DFT results

Q: What does PET-OMAD-S (machine-learned potential) give for Ag [Fm-3m]?
A: The longitudinal speed of sound in a polycrystal is 3.930 km/s, the transverse speed of sound in a polycrystal is 1.940 km/s and the elastic Debye temperature is 254.2 K.
Experiment gives it a longitudinal speed of sound of 3.6 km/s (isotropic), a transverse speed of sound of 1.59 km/s (293 K, isotropic solid) and a Debye temperature of 227 K (from the heat capacity).

Task: estimate the revPBE result for germanium (Ge) (remark: doubtful).
Answer: longitudinal speed of sound in a polycrystal 4.688 km/s, transverse speed of sound in a polycrystal 2.793 km/s and elastic Debye temperature 317.1 K
In experiments on Ge (Fd-3m), the longitudinal speed of sound is 5.41 km/s, the transverse speed of sound is 3.1 km/s (293 K) and the Debye temperature is 360 K (diamond type).

Task: estimate the GGA-PBEsol result for cubic ordered Mg0.25Zn0.75Se [P-43m].
Answer: longitudinal speed of sound in a polycrystal 4.397 km/s, transverse speed of sound in a polycrystal 2.235 km/s and elastic Debye temperature 261.0 K

Task: estimate the SevenNet-l3i5 (machine-learned potential) result for monoclinic Ga5AlP3N3 [Cm].
Answer: longitudinal speed of sound in a polycrystal 5.417 km/s, transverse speed of sound in a polycrystal 2.868 km/s and elastic Debye temperature 382.8 K

Q: What does PET-MAD-S 1.6 (machine-learned potential) give for gallium antimonide (GaSb)?
A: The longitudinal speed of sound in a polycrystal is 3.976 km/s, the transverse speed of sound in a polycrystal is 2.284 km/s and the elastic Debye temperature is 246.1 K.
As measured, it has a longitudinal speed of sound of 4.26 km/s (298 K), a transverse speed of sound of 2.52 km/s and a Debye temperature of 274 K (zincblende, 200 K, calorimetric).

Q: What does r²SCAN give for 3C-SiC [F-43m]?
A: The longitudinal speed of sound in a polycrystal is 12.45 km/s, the transverse speed of sound in a polycrystal is 7.964 km/s and the elastic Debye temperature is 1196 K.
In the lab, it shows a longitudinal speed of sound of 11.2 km/s (cubic) and a Debye temperature of 1200 K (3C, 300 K). In the lab, SiC (phase not stated) shows a transverse speed of sound of 7220 m/s (ceramic, sintered, high density plate, ultrasound).

Q: What does LDA give for cubic ordered GaSb0.75As0.25 [P-43m]?
A: The longitudinal speed of sound in a polycrystal is 4.305 km/s, the transverse speed of sound in a polycrystal is 2.466 km/s and the elastic Debye temperature is 274.1 K.

Q: What does GFN1-xTB (tight binding) give for orthorhombic ordered Sn0.2Si0.6Ge0.2C [C222_1]?
A: The longitudinal speed of sound in a polycrystal is 8.546 km/s, the transverse speed of sound in a polycrystal is 4.956 km/s and the elastic Debye temperature is 718.3 K.

Q: What does MACE-MPA-0 (machine-learned potential) give for In3GaSbP3 [R3m]?
A: The longitudinal speed of sound in a polycrystal is 4.447 km/s, the transverse speed of sound in a polycrystal is 2.333 km/s and the elastic Debye temperature is 257.9 K.

Q: What does PET-OMat-S (machine-learned potential) give for trigonal Ga6As2PSb3 [P31m]?
A: The longitudinal speed of sound in a polycrystal is 4.269 km/s, the transverse speed of sound in a polycrystal is 2.467 km/s and the elastic Debye temperature is 273.9 K.

Task: estimate the PET-OMat-S+D3(BJ) (machine-learned potential) result for In2GaAl2N5 [Cm].
Answer: longitudinal speed of sound in a polycrystal 7.033 km/s, transverse speed of sound in a polycrystal 3.960 km/s and elastic Debye temperature 564.8 K

Q: What does GGA-PBE give for monoclinic ordered Cs0.5K1.5Se3 [Cm]?
A: The longitudinal speed of sound in a polycrystal is 2.503 km/s, the transverse speed of sound in a polycrystal is 1.414 km/s and the elastic Debye temperature is 144.3 K.

Task: estimate the r²SCAN result for cubic ordered Sn0.375Ge0.625 [P-43m].
Answer: longitudinal speed of sound in a polycrystal 4.457 km/s, transverse speed of sound in a polycrystal 2.653 km/s and elastic Debye temperature 290.5 K

Q: What does PET-OMAD-S (machine-learned potential) give for half-Heusler lithium zinc arsenide?
A: The longitudinal speed of sound in a polycrystal is 4.843 km/s, the transverse speed of sound in a polycrystal is 2.935 km/s and the elastic Debye temperature is 376.0 K.

Task: estimate the GGA-PBEsol result for C [Fd-3m].
Answer: longitudinal speed of sound in a polycrystal 18.03 km/s, transverse speed of sound in a polycrystal 12.19 km/s and elastic Debye temperature 2226 K
Experimentally, it has a longitudinal speed of sound of 18 km/s (diamond, 293 K), a transverse speed of sound of 12300 m/s (diamond) and a Debye temperature of 2230 K (diamond, limit as T approaches 0 K).

Task: estimate the GGA-PBEsol result for CuAg3Br4 [P-43m].
Answer: longitudinal speed of sound in a polycrystal 2.947 km/s, transverse speed of sound in a polycrystal 0.975 km/s and elastic Debye temperature 110.2 K

Task: estimate the SevenNet-0 (machine-learned potential) result for monoclinic ordered In0.25Ga0.75As0.25P0.25Sb0.5 [Cm].
Answer: longitudinal speed of sound in a polycrystal 3.678 km/s, transverse speed of sound in a polycrystal 1.877 km/s and elastic Debye temperature 207.7 K

Task: estimate the GGA-PBEsol result for trigonal Si3Sn2C [P321].
Answer: longitudinal speed of sound in a polycrystal 5.945 km/s, transverse speed of sound in a polycrystal 3.420 km/s and elastic Debye temperature 417.4 K

Task: estimate the PET-OMAD-S+D3(BJ) (machine-learned potential) result for cubic barium tin oxide.
Answer: longitudinal speed of sound in a polycrystal 6.316 km/s, transverse speed of sound in a polycrystal 3.706 km/s and elastic Debye temperature 510.4 K
As measured, it has a longitudinal speed of sound of 6.37 km/s (at 95% of full density, at room temperature, by ultrasonic pulse-echo, on a polycrystal), a transverse speed of sound of 3814 m/s (cubic, ceramic, ultrasonic pulse-echo) and a Debye temperature of 522 K (cubic, ceramic, from elastic constants).

Q: What does GGA-PBE give for monoclinic ordered Al0.25In0.75P0.5Sb0.5 [Cm]?
A: The longitudinal speed of sound in a polycrystal is 4.189 km/s, the transverse speed of sound in a polycrystal is 2.361 km/s and the elastic Debye temperature is 253.0 K.

Q: What does GGA-PBEsol give for cubic perovskite strontium stannate?
A: The longitudinal speed of sound in a polycrystal is 6.701 km/s, the transverse speed of sound in a polycrystal is 3.874 km/s and the elastic Debye temperature is 538.7 K.

Task: estimate the r²SCAN+D4 result for γ-cuprous bromide [F-43m].
Answer: longitudinal speed of sound in a polycrystal 3.531 km/s, transverse speed of sound in a polycrystal 1.431 km/s and elastic Debye temperature 171.4 K
In the lab, CuBr (F-43m) shows a longitudinal speed of sound of 3.33 km/s (single crystal, low temperature, resonant Brillouin scattering) and a Debye temperature of 207 K (300 K).

Q: What does AM05 give for zinc-blende ZnS [F-43m]?
A: The longitudinal speed of sound in a polycrystal is 5.408 km/s, the transverse speed of sound in a polycrystal is 2.893 km/s and the elastic Debye temperature is 358.0 K.
Experimentally, it has a longitudinal speed of sound of 5.38 km/s (sphalerite, isotropic polycrystal average), a transverse speed of sound of 2.56 km/s (sphalerite) and a Debye temperature of 315 K (zincblende).

Task: estimate the PBEsol+D3 result for rocksalt barium sulphide [Fm-3m].
Answer: longitudinal speed of sound in a polycrystal 4.296 km/s, transverse speed of sound in a polycrystal 2.429 km/s and elastic Debye temperature 254.8 K